Simulation summary

InP2S6 (space group R3, rhombohedral), 300 K; r2SCAN+rVV10 (remark: metallic, and in good metals electrons carry most of the heat; the lattice part leaves out scattering by electrons, so may be too high); phononic part of the thermal conductivity for heat flow along the crystallographic a axis: 3.2 W/(m K); κL,b: 3.2 W/(m K); lattice part of the thermal conductivity along c: 0.95 W/(m K)
LiSrAlF6 (LiSAF), 300 K; r²SCAN; phononic part of the thermal conductivity for heat flow along the crystallographic a axis: 2.3 W/(m K); κL,b: 2.3 W/(m K); lattice part of the thermal conductivity along c: 2.5 W/(m K); vs expt.: thermal conductivity 3.3 W/(m K) (trigonal, 300 K), thermal conductivity 3.1 W/(m K) (colquiriite, single crystal, along c, undoped)
Ba2OI2 (space group Ibam, orthorhombic), 300 K; r2SCAN+rVV10; phononic part of the thermal conductivity for heat flow along the crystallographic a axis: 0.68 W/(m K); κL,b: 0.66 W/(m K); lattice part of the thermal conductivity along c: 1.7 W/(m K)
Ca3RuO6 (space group P21/c), at 300 K; r²SCAN; lattice thermal conductivity: 3.0 W/(m K); phonon thermal conductivity of the isotopically pure crystal: 3.0 W/(m K); lattice thermal conductivity including grain-boundary scattering (100 nm grains): 2.4 W/(m K); lattice heat diffusivity: 1.1 mm²/s; constant-volume heat capacity: 2.63 MJ/(m³ K); anharmonic phonon linewidth as a percentage of phonon frequency (weighted by heat capacity): 3.3
cubic Sc2O3 (space group Ia-3, cubic), 600 K; r²SCAN; lattice thermal conductivity: 7.0 W/(m K); phonon thermal conductivity of the isotopically pure crystal: 7.0 W/(m K); lattice thermal conductivity including grain-boundary scattering (100 nm grains): 5.3 W/(m K); lattice heat diffusivity: 2.2 mm²/s; constant-volume heat capacity: 3.23 MJ/(m³ K); anharmonic phonon linewidth as a percentage of phonon frequency (weighted by heat capacity): 2.8
LiSrAs (space group Pnma, orthorhombic), 300 K; r²SCAN; phononic part of the thermal conductivity for heat flow along the crystallographic a axis: 2.2 W/(m K); κL,b: 3.4 W/(m K); lattice part of the thermal conductivity along c: 1.9 W/(m K)
ZrCuSiAs-type LaMnAsO, 600 K; r²SCAN; lattice thermal conductivity: 5.1 W/(m K); phonon thermal conductivity of the isotopically pure crystal: 5.1 W/(m K); lattice thermal conductivity including grain-boundary scattering (100 nm grains): 3.6 W/(m K); lattice heat diffusivity: 2.4 mm²/s; constant-volume heat capacity: 2.10 MJ/(m³ K); anharmonic phonon linewidth as a percentage of phonon frequency (weighted by heat capacity): 2.6
Mg2Al3CrS8 (space group R-3m, rhombohedral), 600 K; r²SCAN; lattice thermal conductivity: 5.8 W/(m K); phonon thermal conductivity of the isotopically pure crystal: 5.9 W/(m K); lattice thermal conductivity including grain-boundary scattering (100 nm grains): 4.0 W/(m K); lattice heat diffusivity: 2.8 mm²/s; constant-volume heat capacity: 2.12 MJ/(m³ K); anharmonic phonon linewidth as a percentage of phonon frequency (weighted by heat capacity): 2.5
V2O3F (space group Imma, orthorhombic), 600 K; r2SCAN+U; phononic part of the thermal conductivity for heat flow along the crystallographic a axis: 11 W/(m K); κL,b: 7.6 W/(m K); lattice part of the thermal conductivity along c: 4.0 W/(m K)
hexagonal tungsten bronze FeF3, 300 K; r2SCAN+U; lattice thermal conductivity: 3.5 W/(m K); phonon thermal conductivity of the isotopically pure crystal: 3.5 W/(m K); lattice thermal conductivity including grain-boundary scattering (100 nm grains): 3.0 W/(m K); lattice heat diffusivity: 1.5 mm²/s; constant-volume heat capacity: 2.31 MJ/(m³ K); anharmonic phonon linewidth as a percentage of phonon frequency (weighted by heat capacity): 3.1
ZnRuTeO6 (space group P42nm, tetragonal), 600 K; r²SCAN; phononic part of the thermal conductivity for heat flow along the crystallographic a axis: 7.3 W/(m K); κL,b: 7.3 W/(m K); lattice part of the thermal conductivity along c: 8.5 W/(m K)
olivine-type Tm2ZnS4, 600 K; r²SCAN; lattice thermal conductivity: 2.1 W/(m K); phonon thermal conductivity of the isotopically pure crystal: 2.2 W/(m K); lattice thermal conductivity including grain-boundary scattering (100 nm grains): 1.4 W/(m K); lattice heat diffusivity: 1.2 mm²/s; constant-volume heat capacity: 1.76 MJ/(m³ K); anharmonic phonon linewidth as a percentage of phonon frequency (weighted by heat capacity): 4.4
Tl2SnAs2S6 (space group P-3, trigonal), 300 K; r2SCAN+rVV10; lattice thermal conductivity: 0.68 W/(m K); phonon thermal conductivity of the isotopically pure crystal: 0.68 W/(m K); lattice thermal conductivity including grain-boundary scattering (100 nm grains): 0.62 W/(m K); lattice heat diffusivity: 0.44 mm²/s; constant-volume heat capacity: 1.52 MJ/(m³ K); anharmonic phonon linewidth as a percentage of phonon frequency (weighted by heat capacity): 6.0
DyAl3(BO3)4 (space group R32), at 600 K; r²SCAN; phononic part of the thermal conductivity for heat flow along the crystallographic a axis: 5.3 W/(m K); κL,b: 5.3 W/(m K); lattice part of the thermal conductivity along c: 5.1 W/(m K)
RbNa5Be8O11 (space group P-1), at 300 K; r²SCAN; lattice thermal conductivity: 1.4 W/(m K); phonon thermal conductivity of the isotopically pure crystal: 1.4 W/(m K); lattice thermal conductivity including grain-boundary scattering (100 nm grains): 1.4 W/(m K); lattice heat diffusivity: 0.56 mm²/s; constant-volume heat capacity: 2.56 MJ/(m³ K); anharmonic phonon linewidth as a percentage of phonon frequency (weighted by heat capacity): 5.4
Sr3BiRhO6 (space group R-3c, rhombohedral), 300 K; r²SCAN; phononic part of the thermal conductivity for heat flow along the crystallographic a axis: 2.8 W/(m K); κL,b: 2.8 W/(m K); lattice part of the thermal conductivity along c: 4.3 W/(m K)
Ge2TeSe (space group R3m, rhombohedral), 300 K; r2SCAN+rVV10; lattice thermal conductivity: 2.9 W/(m K); phonon thermal conductivity of the isotopically pure crystal: 3.0 W/(m K); lattice thermal conductivity including grain-boundary scattering (100 nm grains): 2.2 W/(m K); lattice heat diffusivity: 1.9 mm²/s; constant-volume heat capacity: 1.50 MJ/(m³ K); anharmonic phonon linewidth as a percentage of phonon frequency (weighted by heat capacity): 1.8; vs expt.: Ge2TeSe (alloy, R3m): thermal conductivity 1 W/(m K) (300 K, less the electrons' part)
In2SnTeO8 (space group Cmmm, orthorhombic), 300 K; r²SCAN; phononic part of the thermal conductivity for heat flow along the crystallographic a axis: 26 W/(m K); κL,b: 13 W/(m K); lattice part of the thermal conductivity along c: 26 W/(m K)
CoFeTa4O12 (space group Cmmm), at 300 K; r2SCAN+U; lattice thermal conductivity: 6.1 W/(m K); phonon thermal conductivity of the isotopically pure crystal: 6.1 W/(m K); lattice thermal conductivity including grain-boundary scattering (100 nm grains): 4.3 W/(m K); lattice heat diffusivity: 2.2 mm²/s; constant-volume heat capacity: 2.74 MJ/(m³ K); anharmonic phonon linewidth as a percentage of phonon frequency (weighted by heat capacity): 3.2
GdSI (space group Pmmn, orthorhombic), 300 K; r2SCAN+rVV10; phononic part of the thermal conductivity for heat flow along the crystallographic a axis: 2.8 W/(m K); κL,b: 2.7 W/(m K); lattice part of the thermal conductivity along c: 0.42 W/(m K)
Cu2GaBSe4 (space group I-4, tetragonal), 600 K; r²SCAN; lattice thermal conductivity: 2.5 W/(m K); phonon thermal conductivity of the isotopically pure crystal: 2.5 W/(m K); lattice thermal conductivity including grain-boundary scattering (100 nm grains): 1.6 W/(m K); lattice heat diffusivity: 1.2 mm²/s; constant-volume heat capacity: 2.09 MJ/(m³ K); anharmonic phonon linewidth as a percentage of phonon frequency (weighted by heat capacity): 4.5
Ba3Zn2P4 (space group C2/m), at 600 K; r2SCAN+rVV10; phononic part of the thermal conductivity for heat flow along the crystallographic a axis: 1.1 W/(m K); κL,b: 1.4 W/(m K); lattice part of the thermal conductivity along c: 1.0 W/(m K)
Ag2In2SiS6 (space group Cc, monoclinic), 300 K; r²SCAN; phononic part of the thermal conductivity for heat flow along the crystallographic a axis: 0.62 W/(m K); κL,b: 0.51 W/(m K); lattice part of the thermal conductivity along c: 0.74 W/(m K)
Mg6NiMnO8 (space group P4/mmm, tetragonal), 600 K; r2SCAN+U; phononic part of the thermal conductivity for heat flow along the crystallographic a axis: 13 W/(m K); κL,b: 13 W/(m K); lattice part of the thermal conductivity along c: 10 W/(m K)